{"compound": "TiTaNbSi3", "space_group": "I4mm", "method": "PBE", "calculated bandgap energy [eV]": 0.00}
{"compound": "CdMnTe2", "space_group": "I-42d", "method": "SevenNet-l3i5 (machine-learned potential)", "remark": "not the ground state", "bulk modulus [GPa]": 40, "measured": "Cd0.5Mn0.5Te (alloy, zincblende, F-43m): bulk modulus = 40 GPa (ultrasonic)"}
{"compound": "NaInBr4", "space_group": "P3m1", "system": "-1% uniaxial deformation along [11-20]", "method": "PBE+D3(BJ)", "V/N [Å^3/atom]": 27.5, "measured": "unstrained NaInBr4 (P212121): volume = 32.80 Å³/atom (diffraction)"}
{"compound": "Sr2NCl", "space_group": "R-3m", "system": "+1% biaxial strain in the (0001) plane", "method": "CHGNet 0.3.0+D3(BJ) (machine-learned potential)", "E_strained − E_unstrained [meV per atom]": 1.235, "half-trace of the in-plane stress tensor (compression negative) [GPa]": 0.828}
{"compound": "Fe3Ni2", "space_group": "Fmmm", "method": "PBEsol", "total magnetic moment per atom [μB/atom]": 1.65, "measured": "Fe0.6Ni0.4 (alloy, Fm-3m): saturation moment per atom = 1.8 μB (experimental value quoted from Swartzendruber et al.)"}
{"compound": "BaSrZr2O6", "space_group": "P4/mmm", "method": "PBEsol", "energy difference ΔE with respect to the Pmm2 phase [meV per atom]": 1.06}
{"compound": "Ca3WO6", "space_group": "R-3", "system": "+2% biaxial strain in the (0001) plane, other dimensions held", "method": "HSE06@PBE", "calculated min. direct gap [eV]": 5.122}
{"compound": "TiSi2O6", "space_group": "C2", "system": "+2% uniaxial deformation along [010]", "method": "PBEsol", "remark": "doubtful", "effective mass of electrons [m_0]": 4.77}